DFT results

IrS$_{2}$ in Pnma, orthorhombic was studied in optB86b-vdW, where its formation energy equals -0.47 eV per atom. In the lab, IrS2 (Pnma) shows a formation enthalpy of -138 kJ/mol.
tetragonal Fe2B in I4/mcm was studied in rev-vdW-DF2, where its formation energy equals -0.32 eV per atom. Measurements on it find a formation enthalpy of -66.9 kJ/mol (at 298 K).
Within MS2, Ni$_{31}$Si$_{12}$ in P321, trigonal is found to have a formation energy of -0.38 eV per atom. Experiment gives it a formation enthalpy of -1850 kJ/mol, or -0.4459 eV/atom.
Within DFT-PBE, Lu$_{5}$Si$_{3}$ in P6$_{3}$/mcm, hexagonal is found to have a formation energy of -0.69 eV per atom.
BaSn5 in P6/mmm was studied in r2SCAN, corrected for spin-orbit coupling, where its formation energy equals -0.28 eV per atom.
HgCl in I4/mmm (on the r2SCAN+rVV10 structure) was studied in RPA, where its formation energy equals -0.67 eV per atom. As measured, it has a formation enthalpy of -0.68721 eV/atom (298 K).
Within HSE06, corrected for spin-orbit coupling, half-Heusler CoTiSb is found to have a formation energy of -0.54 eV per atom.
TiOBr in Pmmn, orthorhombic was studied in LAK, where its formation energy equals -2.42 eV per atom.